{"compound": "iridium", "method": "DFT (LDA)", "calculated band gap [eV]": 0.00, "lab value": "band gap 0 eV (a metal, no gap)"}
{"compound": "ordered Hf0.25Ti0.75O2", "space_group": "C222, #21", "system": "-2% biaxial strain in the (001) plane", "method": "DFT-HSE06", "calculated smallest direct gap [eV]": 3.684}
{"compound": "GeSn2ZnO4", "space_group": "P4/nmm", "method": "rVV10", "hole mass (harmonic mean over directions) [m_e]": 1.371}
{"compound": "NiK2O2", "space_group": "I4/mmm, #139", "system": "-3.6% biaxial strain in the (001) plane, other dimensions held", "method": "TASK", "net moment [μB per atom]": 0.40}